According to HSE12s, N9 Sb1 (space group R3̄) (at 1 GPa) has a calculated minimum vertical band gap of 3.728 eV and a median energy of optical excitations of 6.746 eV.
According to r2SCAN meta-GGA, Ga4 Mn2 Rh1 Ru5 (space group Cm) (remark: not the ground state) has an average volume per atom of 13.4 A^3/atom.
At the HSE06 hybrid DFT level, Cd4ZnHgSe5Te (space group Cm) (+3% uniaxial strain along [001], other dimensions held) shows a calculated minimum vertical band gap of 0.830 eV, a strain energy of 5.162 meV/atom and a uniaxial stress σ (positive in tension) of 2.072 GPa.
According to DFT (PBEsol), Cu1 Ga4 Mn1 Se8 (space group R3m) has a formation energy per atom of -0.43 eV atom⁻¹.
According to rev-vdW-DF2, As3 Sb1 Se6 (space group P2₁/m) has an average volume per atom of 25.3 A^3/atom.
According to r2SCAN meta-GGA, Al1 Au2 Ba1 Ga1 (space group Pmm2) has an average volume per atom of 22.7 A^3/atom.
According to r2SCAN meta-GGA, Cu2SiSe3 (space group Cc) has a median energy of optical excitations of 3.871 eV.
According to DFT (PBEsol), C1 Sn1 Ta3 (space group Cmcm) (remark: without LO-TO splitting) has a maximum zone-center phonon frequency (no LO-TO splitting) of 678 1/cm.
At the PBEsol+DMFT level, CoAg2Cu2 (space group I4/mmm) shows a calculated energy gap of 0.00 eV.
At the SCAN level, TlFeF6 (space group R-3) shows a maximum local spin moment of 4.274 μB.
At the DFT (PBEsol) level, As1 Mg2 N3 (space group Cmc2₁) ([100], [001] shear strain component = +3.38%) shows an onset energy of strong light absorption (abs. coeff. 10/μm) of 3.942 eV, a reflectivity at 589 nm of 16.72 %, a real refractive index (589 nm) of 2.384, a k (589 nm) of 0.000, a real refractive index (193 nm) of 2.200 and a k (193 nm) of 1.344.
According to EAM (force field), Fe4 Pd1 Pt1 (space group F4̄3m) (+1% [001] uniaxial strain) has an average volume per atom of 12.6 A^3/atom.
At the r2SCAN meta-GGA level, CsInMo2O8 (space group P-3m1) (+2.4% uniaxial strain along [11-20]) shows an average volume per atom of 20.4 A^3/atom.
According to HSE06 hybrid DFT, Bi2 K1 Nb1 Se6 (space group C2/m) has a calculated energy gap of 0.63 eV.
According to optB88-vdW, C₆H₁₀Cl₄N₄Sn (space group P1̄) (remark: doubtful: it includes the strain energy of another functional's geometry) has a formation energy per atom of -0.31 eV atom⁻¹.
According to vdW-DF, Al2 La1 O6 Sc1 (space group Imm2) (+1.6% (001) biaxial strain, out-of-plane dimension fixed) has a hole effective mass (harmonic mean over directions) of 1.196 m_e.
At the HSE06 hybrid DFT level, Cr1 Ga1 Pt2 (space group P4/mmm) shows a total magnetic moment per atom of 0.00 μB/atom.
According to DFT (PBEsol), Fe5 In4 Mn1 (space group P4/mmm) has a density of 9.072 g/cm³, an average nearest-neighbor distance of 2.605 Å, an a of 3.053 Å, a cell length c of 15.58 Å and an average distance from the In site to its 8 nearest neighbors of 2.724 Å.
According to DFT-LDA, Ca3 Cl2 Cu2 O4 (space group I4/mmm) has a calculated energy gap of 0.00 eV. When it is measured, the band gap is 1.4 eV (single crystal, 77 K, scanning tunnelling spectroscopy).
At the r2SCAN meta-GGA level, As1 Ga7 Sb6 (space group I4̄m2) (using the In₇AsSb₆ cell parameters) shows an average nearest-neighbor distance of 2.805 Å and an average distance from the Ga site to its 4 nearest neighbors of 2.812 Å.
According to B3PW91, Cl6 In2 La1 Tl1 (space group R3) has an average volume per atom of 37.7 A^3/atom.
At the mBEEF level, Al3 Ga1 La2 Pd4 (space group P4̄m2) shows a formation energy per atom of -0.99 eV atom⁻¹.
At the rev-vdW-DF2 level, Ag2 Br6 W1 (space group R3̄) ((0001) in-plane biaxial strain of +0.75%) shows a reflectivity at 589 nm of 13.81 %, a real refractive index (589 nm) of 2.032, a k (589 nm) of 0.488, a real refractive index (193 nm) of 2.212 and a k (193 nm) of 1.251.
According to DFT (PBEsol), Ti3Ag3Au (space group Cmmm) has a longest center-to-vertex distance in the Au coordination polyhedron of 3.315 Å.